DFT results

TlAgS in P4/nmm, tetragonal; PBEsol; formation energy from the elements: -0.18 eV per atom; vs experiment: TlAgS (Pnma): formation enthalpy -72.91 kJ/mol (298 K, EMF)
CoNi4Ir7 in Cmmm, orthorhombic; MACE-MPA-0 (machine-learned potential); K_0: 308 GPa